Calculated properties

Q: What does MACE-MPA-0 (machine-learned potential) give for TiNiSi4 (space group Amm2) (external pressure of 2 GPa)?
A: The volume is 12.8 Å³/atom.

Q: What does MACE-MPA-0 (machine-learned potential) give for Mn2Ni4PbGa (space group R-3m)?
A: The volume is 13.8 Å³/atom.

Task: estimate the DFT-PBEsol result for AuTe2Cl (space group Cmcm) (external pressure of 2 GPa).
Answer: volume 25.1 Å³/atom
Experiment gives AuTe2Cl (Cmcm) at ambient pressure a volume of 26.16 Å³/atom (diffraction).

Task: estimate the DFT-PBE result for Sc2In (space group P6_3/mmc) (+1% (11-20) biaxial strain).
Answer: volume 23.6 Å³/atom

Task: estimate the SevenNet-0 (machine-learned potential) result for La2Ge (space group P6_3/mmc).
Answer: volume 28.8 Å³/atom

Q: What does SevenNet-0 (machine-learned potential) give for Sb5GaN4As2 (space group P31m)?
A: The volume is 21.5 Å³/atom.

Q: What does PBE+D3 give for SrCd (space group Pm-3m)?
A: The volume is 33.2 Å³/atom.
Experiment gives it a volume of 32.07 Å³/atom (diffraction).

Task: estimate the PBE+U result for Cr2Te2O7 (space group Imma).
Answer: volume 12.8 Å³/atom

Task: estimate the WC result for beta-Mg3As2.
Answer: volume 21.1 Å³/atom
In experiments on Mg3As2 (Pn-3m), the volume is 22.70 Å³/atom (diffraction).

Task: estimate the PET-OMAD-S+D3(BJ) (machine-learned potential) result for Hf3ZrO8 (space group Pmm2) (+1.5% biaxial strain in the (100) plane).
Answer: volume 10.9 Å³/atom

Task: estimate the DFT-PBEsol result for ordered Ge0.5Sn0.5S0.5Se0.5 (space group R3m) (external pressure of 8 GPa).
Answer: volume 20.3 Å³/atom

Q: What does DFT-r2SCAN give for FeBi2S4 (space group Pnma) (external pressure of 3 GPa) (remark: doubtful)?
A: The volume is 20.0 Å³/atom.

Q: What does DFT-PBEsol give for FeMn3 (space group Pmmm) (remark: doubtful)?
A: The volume is 10.2 Å³/atom.

Task: estimate the PET-OMat-S (machine-learned potential) result for MgCdZn4S6 (space group R3m).
Answer: volume 21.6 Å³/atom

Task: estimate the PBE+D3(BJ) result for InS (space group R3m).
Answer: volume 26.2 Å³/atom
Measurements on InS (Pnnm) find a volume of 23.29 Å³/atom (diffraction).

Task: estimate the DFT-PBE result for ordered SrHf0.5Ti0.5O3 (space group Fm-3m).
Answer: volume 13.2 Å³/atom